First-principles data

## InLi2Y2 (space group P4/mbm, #127), on the lattice of Y2Cu2In
LDA results
computed electronic band gap: 0.00 eV

## Al2K2S3Te (space group C2, #5), on the lattice of Ag2Al2S3Te
HSE06 results
computed electronic band gap: 3.45 eV

## Rb2PdHg2Cl8 (space group C2/m)
PBEsol+DMFT results
computed electronic band gap: 1.85 eV

## SrPtO3 (space group P6322)
HSE06 results
computed electronic band gap: 3.84 eV

## rutile tin dioxide (space group P42/mnm, #136)
HSE12s results
computed electronic band gap: 3.35 eV
measured: band gap = 3.59 eV

## Rb2CdPbTe4 (space group I-42m)
PBEsol results
computed electronic band gap: 0.00 eV

## SrAgPb (space group P-62m)
vdW-DF2 results
computed electronic band gap: 0.00 eV

## CuMnO3SeSr2 (space group P4/nmm, #129)
SOGGA results
computed electronic band gap: 0.00 eV

## GaMg4Zn (space group P4/mmm, #123), +1.5% uniaxial strain along [100]
optB88-vdW results
computed electronic band gap: 0.00 eV

## MgTiN2 (space group Pnma)
r2SCAN results
computed electronic band gap: 0.94 eV

## Zn2GaAl (space group Pmma)
HISS results
computed electronic band gap: 0.00 eV

## AlGaIn2Zr4 (space group Cmmm, #65), -2% biaxial strain in the (001) plane
HSE06 results
computed electronic band gap: 0.00 eV

## FH7Lu8O8 (space group R3m, #160), at 10 GPa
DD-r2SCANH results
computed electronic band gap: 5.17 eV

## ZrAgSn (space group Pnma)
r2SCAN results
computed electronic band gap: 0.00 eV

## Ni4In2SnSb (space group Pm), on the lattice of Cu4In2SnSb
HSE06 results
computed electronic band gap: 0.00 eV

## MgS2Se2Sn3 (space group R-3m, #166)
r2SCAN results
computed electronic band gap: 0.00 eV